{"compound": "GaAl4As5", "space_group": "Imm2", "system": "+1% uniaxial strain along [001], other dimensions held", "method": "DFT (LDA)", "min. optical phonon freq. at Γ (imag. as negative) [cm^-1]": 67.86, "orientationally averaged electronic relative permittivity ε_r,∞": 10.28, "mean long-wavelength refractive index": 3.205}
{"compound": "wolframite-type WNiO4", "system": "+1.5% biaxial strain in the (001) plane", "method": "mBJ", "highest spin magnetic moment among all atomic sites [μ_B]": 1.808, "experimental value": "WNiO4 (P2/c): ordered moment 2.25 μB (for Ni, by neutron diffraction, on a single crystal)"}
{"compound": "Sb2GaP2As", "space_group": "P3m1", "method": "DFT-PBEsol", "remark": "doubtful: it relaxed to a cell whose proportions differ from the given one's by over 8%", "atomic volume [Å3/atom]": 27.9}
{"compound": "Sc3Y2GaN6 (scandium yttrium gallium nitride)", "space_group": "#146", "method": "GW (G0W0 from PBE)", "theoretical minimum direct energy gap [eV]": 3.148}
{"compound": "ScBi2FeO6 (scandium bismuth iron oxide)", "space_group": "#146", "system": "-0.75% uniaxial strain along [0001]", "method": "DFT-PBEsol", "remark": "not the ground state", "cell parameter a [Å]": 5.648, "lattice parameter c [Å]": 13.96, "density [g/cm3]": 7.938, "average nearest-neighbor distance [Å]": 2.056, "smallest first-neighbour distance of iron [Å]": 1.952, "longest Fe–neighbour distance in the first coordination sphere [Å]": 2.138}
{"compound": "diamond (C)", "system": "at 8 GPa", "method": "DFT-PBEsol", "cell parameter a [Å]": 3.535, "density [g/cm3]": 3.613, "average nearest-neighbor distance [Å]": 1.531, "C-site bond length averaged over the 4 nearest neighbours [Å]": 1.531, "experimental value": "C (diamond (bort), Fd-3m) at ambient pressure: density 3.5 g/cm³; C (diamond, Fd-3m): a = 3.567 Å (298 K, recovered after high-pressure laser heating, powder XRD)"}
{"compound": "ScInN2 (scandium indium nitride)", "space_group": "#123", "system": "-1% uniaxial strain along [001]", "method": "GW (G0W0 from PBE)", "theoretical minimum direct energy gap [eV]": 1.809}
{"compound": "InAlSb2 (indium aluminum antimonide)", "space_group": "#160", "system": "at 1.5 GPa", "method": "DFT-PBE", "change in cell volume [%]": -3.213}
{"compound": "MnAs", "space_group": "Fm-3m", "method": "DFT (LDA)", "density of states within about 0.2 eV of the Fermi energy [states/eV per atom]": 0.750, "average electron speed at the Fermi level [10⁵ m/s]": 5.533, "electron spin polarization in an energy window around E_F [%]": -22.81, "highest spin magnetic moment among all atomic sites [μ_B]": 3.011, "ΔE (vs. Pnma phase) [meV atom⁻¹]": 394.4, "experimental value": "MnAs (NiAs type, P63/mmc): ordered moment 2.7 μB (powder, for Mn, 293 K, magnetic form factor extrapolated to zero scattering vector, neutron diffraction)"}
{"compound": "WO3", "space_group": "Pm-3m", "system": "-0.75% biaxial strain in the (110) plane", "method": "SevenNet-0 (machine-learned potential)", "remark": "without LO-TO splitting", "ω_max(Γ) [cm^-1]": 628}
{"compound": "AlBN2", "space_group": "#156", "system": "+1.2% uniaxial strain along [0001]", "method": "DFT-PBE", "remark": "without LO-TO splitting", "ω_max(Γ) [cm^-1]": 988}
{"compound": "Ruddlesden-Popper HfSr2O4", "system": "+1.6% biaxial strain in the (100) plane", "method": "MACE-MPA-0 (machine-learned potential)", "E(ε) − E(0) [meV atom⁻¹]": 6.648, "average in-plane stress (σ_xx + σ_yy)/2 (tensile > 0) [GPa]": 4.151}